First-principles data

Cd3Pb2STe4 [R3m], on the lattice of Cd3Hg2STe4 by r²SCAN (remark: without LO-TO splitting) => ω_max(Γ) 217 cm-1
GeMoO2 [R-3m], -2% uniaxial strain along [11-20] by HSE12s (remark: without LO-TO splitting) => ω_max(Γ) 605 cm-1
iron(II,III) sulfide (Fe3S4) [Fd-3m] by GGA-PBEsol (remark: doubtful; without LO-TO splitting) => ω_max(Γ) 441 cm-1
PdAuIn2 [P4/mmm], at 10 GPa by HSE12 (remark: without LO-TO splitting) => ω_max(Γ) 175 cm-1
tetragonal PTO, +0.75% shear strain between [001] and [100] by r²SCAN (remark: without LO-TO splitting) => ω_max(Γ) 741 cm-1 [experimental value: unstrained PbTiO3 (tetragonal perovskite, P4mm): highest zone-centre phonon 626.8 cm⁻¹ (ceramic, 300 K, unpolarised Raman)]
Ag2TiF6 [P-31m] by r²SCAN (remark: without LO-TO splitting) => ω_max(Γ) 596 cm-1
AlCsS2 [C2/c] by MACE-MPA-0 (machine-learned potential) (remark: without LO-TO splitting) => ω_max(Γ) 485 cm-1
tin ditelluride (SnTe2) [R-3m], on the lattice of TiTe2 by r2SCAN+D3(BJ) (remark: without LO-TO splitting) => ω_max(Γ) 157 cm-1
Ti4SnGeAs2Te4 [I-42m], at 6 GPa by rVV10 (remark: without LO-TO splitting) => ω_max(Γ) 274 cm-1
La2TiInO6 [R-3] by CAM-B3LYP (remark: without LO-TO splitting) => ω_max(Γ) 699 cm-1
AlCrNiTi [F-43m], -2.4% uniaxial strain along [001] by GGA-PBEsol (remark: without LO-TO splitting) => ω_max(Γ) 344 cm-1
Au2CuPt3 [P-3m1] by r²SCAN (remark: without LO-TO splitting) => ω_max(Γ) 240 cm-1
MgSb2Sr2 [Cmc21], -2.4% uniaxial strain along [001], other dimensions held by r²SCAN (remark: without LO-TO splitting) => ω_max(Γ) 258 cm-1
hexagonal niobium diboride, +0.8% biaxial strain in the (10-10) plane by r²SCAN (remark: without LO-TO splitting) => ω_max(Γ) 802 cm-1
ordered Si0.25Ge0.75 [R3m], +3% biaxial strain in the (0001) plane, other dimensions held by GGA-PBEsol (remark: without LO-TO splitting) => ω_max(Γ) 374 cm-1
Cu2MgIn2Se5 [Cm] by GGA-PBEsol (remark: without LO-TO splitting) => ω_max(Γ) 300 cm-1